Q: What does TASK give for RaCrS2 [P4/nmm] (+3% biaxial strain in the (001) plane)?
A: The magnetic moment is 1.00 μB/atom.

Task: estimate the rev-vdW-DF2 result for NbSTe [Cm] (at 6 GPa).
Answer: calculated band gap 0.00 eV

Q: What does vdW-DF-cx give for RbLi2CrO4 [I-42m] (spins ferromagnetic)?
A: The density of states within about 0.4 eV of the Fermi level is 0.301 states/eV per atom, the spin polarisation near the Fermi level is 95.85 % and the largest spin moment on one atom is 0.858 μB.

Task: estimate the WC result for TiTaNiAl5 [P4/mmm].
Answer: density of states within about 0.2 eV of the Fermi level 0.742 states/eV per atom, spin polarisation near the Fermi level 24.32 % and largest spin moment on one atom 0.370 μB

Task: estimate the PET-OMAD-S (machine-learned potential) result for GaAl4BP6 [P3m1] (on the lattice of GaAl4BAs6).
Answer: shear modulus (Hill average) 40.88 GPa, Young's modulus (Hill average) 96.51 GPa, elastic constant C11 101.9 GPa, elastic constant C12 27.72 GPa, elastic constant C13 16.02 GPa and elastic constant C33 130.4 GPa

Q: What does PBEsol give for CrB-type YSi?
A: The volume is 21.0 Å³/atom.

In experiments on TiCl3 (R-3), the volume is 24.04 Å³/atom (diffraction).
Q: What does LDA give for α-TiCl3 [R-3]?
A: The volume is 20.5 Å³/atom.

Q: What does BEEF-vdW give for Ag2ZnGeS4 [I-42m]?
A: The electron effective mass is 0.14 m_e.

Task: estimate the PET-OMat-S (machine-learned potential) result for Mg3Cd2HgSe6 [P3m1].
Answer: formation energy -0.86 eV/atom

Q: What does PBEsol+DMFT give for BaAg2CuF8 [I-4] (at 10 GPa)?
A: The largest lasting moment of a d shell in the paramagnet is 0.976 μB and the largest instantaneous moment of a d shell is 0.991 μB.

Q: What does optB86b-vdW give for Lu6WO12 [R-3] (remark: doubtful: it includes the strain energy of another functional's geometry)?
A: The formation energy is -3.53 eV/atom.

Q: What does HSE06 give for La5As4Sb [I4/mmm]?
A: The density of states within about 0.2 eV of the Fermi level is 0.039 states/eV per atom.

Task: estimate the rev-vdW-DF2 result for MgSn5O6 [P4mm] (at 1.5 GPa).
Answer: calculated band gap 0.45 eV

Q: What does PET-MAD-S 1.6 (machine-learned potential) give for Li5HF4 [C2/m]?
A: The volume is 8.0 Å³/atom.

Task: estimate the PBEsol result for Au3NbS3Se [R3m] (remark: doubtful).
Answer: volume 25.3 Å³/atom

Task: estimate the mBEEF result for Rh3Zn2Sb [P-3m1] (-2.4% uniaxial strain along [11-20], other dimensions held).
Answer: density of states within about 0.2 eV of the Fermi level 0.483 states/eV per atom

As measured, Zn3P2 (P42/nmc) has a band gap of 1.5 eV (tetragonal, direct).
Q: What does evGW0@r2SCAN give for alpha-Zn3P2 [P42/nmc]?
A: The calculated band gap is 1.06 eV.

Task: estimate the HSE06 result for Cd2InSn [P21/m] (on the lattice of Ag2InSn).
Answer: calculated band gap 0.00 eV

Task: estimate the r2SCAN result for MnIr2Al3 [P4/mmm] (remark: doubtful).
Answer: lowest optical phonon at the zone centre (negative if imaginary) 92.55 cm⁻¹

Task: estimate the GFN1-xTB (tight binding) result for 1T-NbS2.
Answer: volume 15.3 Å³/atom

Q: What does GFN1-xTB (tight binding) give for Ge2C3 [Imma]?
A: The density of states within about 0.2 eV of the Fermi level is 0.220 states/eV per atom.

Task: estimate the MACE-MPA-0+D3(BJ) (machine-learned potential) result for Sn3S2Se4 [P-3m1] (P-3m1 order with 33% unlike pairs).
Answer: formation energy -0.45 eV/atom

As measured, PbCl2 (Pnma) has a band gap of 4.86 eV (orthorhombic, 5 K, from n=1 and n=2 excitons, assumed hydrogenic, exciton series).
Q: What does SCAN+rVV10 give for orthorhombic PbCl2?
A: The calculated smallest direct gap is 4.286 eV.

Task: estimate the rVV10 result for TiBrI2 [Ama2] (+1% uniaxial strain along [010]) (remark: doubtful: the k-mesh, or the interpolation on it, may be too coarse).
Answer: density of states within about 0.2 eV of the Fermi level 0.960 states/eV per atom, spin polarisation near the Fermi level 52.10 % and largest spin moment on one atom 0.149 μB

Q: What does r2SCAN give for VMnCoGe [P4mm]?
A: The elastic constant C13 is 145.4 GPa, the elastic constant C33 is 443.2 GPa, the elastic constant C44 is 94.13 GPa, the Poisson's ratio (Hill average) is 0.317, the longitudinal speed of sound in a polycrystal is 6.580 km/s and the transverse speed of sound in a polycrystal is 3.406 km/s.

Q: What does r2SCAN give for wurtzite-stannite Cu2ZnSiSe4?
A: The onset of strong absorption (10 per μm) is 2.564 eV, the reflectance at 589 nm is 27.21 %, the refractive index at 589 nm is 3.161, the extinction coefficient at 589 nm is 0.235, the refractive index at 193 nm is 2.252 and the extinction coefficient at 193 nm is 1.980.

Q: What does PBEsol give for In4AlSb4As [R3m]?
A: The formation energy is -0.09 eV/atom.

Task: estimate the PBEsol+D3(BJ)-ATM result for UAuGa [P63/mmc].
Answer: density of states within about 0.2 eV of the Fermi level 1.307 states/eV per atom, spin polarisation near the Fermi level 48.10 % and largest spin moment on one atom 2.070 μB

Task: estimate the HSE06 result for Hf2WPt [P4/mmm].
Answer: calculated band gap 0.00 eV

Q: What does r2SCAN+SOC give for YSiGe [P-6m2] (P-6m2 order with 33% unlike pairs)?
A: The energy relative to the P6/mmm order is 0.824 meV/atom.

Q: What does r2SCAN give for NaMnO2 [P2/c] (+1.5% uniaxial strain along [001])?
A: The magnetic moment is 0.00 μB/atom.

Q: What does TPSSh give for Mg4MnCd3S4Te4 [Cm] (+4.5% uniaxial strain along [010], other dimensions held)?
A: The largest spin moment on one atom is 4.466 μB.